Calculated properties

## cubic PdRhV₆ (Pm3̄)
HISS results
density of states N(E) averaged over approximately E_F ± 0.4 eV: 0.686 states/eV per atom

## MnGa4 (R-3m), Si substituting for Ga, 1 in 24
r2SCAN meta-GGA results
density of states N(E) averaged over approximately E_F ± 0.4 eV: 0.255 states/eV per atom
M_tot per cell: 0.000 Bohr magnetons
largest on-site spin moment: 1.821 Bohr magnetons

## tetragonal Al₄Ir₃La₂Pd (P4̄m2), point defect Pt_{Pd}, substitution level 1/4
r2SCAN+SOC results
density of states N(E) averaged over approximately E_F ± 0.4 eV: 0.588 states/eV per atom

## orthorhombic AuBaGaZn₂ (Fmm2)
HSE06 hybrid DFT results
density of states N(E) averaged over approximately E_F ± 0.4 eV: 0.416 states/eV per atom

## cubic AgPd₂Sn (Fm3̄m), point defect Ni_{Pd}, 25% Ni substitution
DFT-LDA results
density of states N(E) averaged over approximately E_F ± 0.4 eV: 0.442 states/eV per atom

## trigonal F₆Li₂W (P3̄1m), point defect W_{Li}×, supercell size: 27 atoms
SCAN+rVV10 results
density of states N(E) averaged over approximately E_F ± 0.4 eV: 0.708 states/eV per atom

## hexagonal CuGeRh (P6̄2m), point defect Al_{Ge} (next to 6 Cu and 3 Rh), substitution level 1/9
DFT (PBEsol) results
remark: doubtful: it relaxed to a cell whose proportions differ from the given one's by over 8%
density of states N(E) averaged over approximately E_F ± 0.4 eV: 0.351 states/eV per atom

## Cu2Sb-type AlGeMn (P4/nmm)
WC results
density of states N(E) averaged over approximately E_F ± 0.4 eV: 0.537 states/eV per atom
spin polarisation of the electronic states near the Fermi level: -41.27 %
largest on-site spin moment: 1.732 Bohr magnetons
lab value: ordered moment = 1.4 μB (powder, for Mn, neutron diffraction)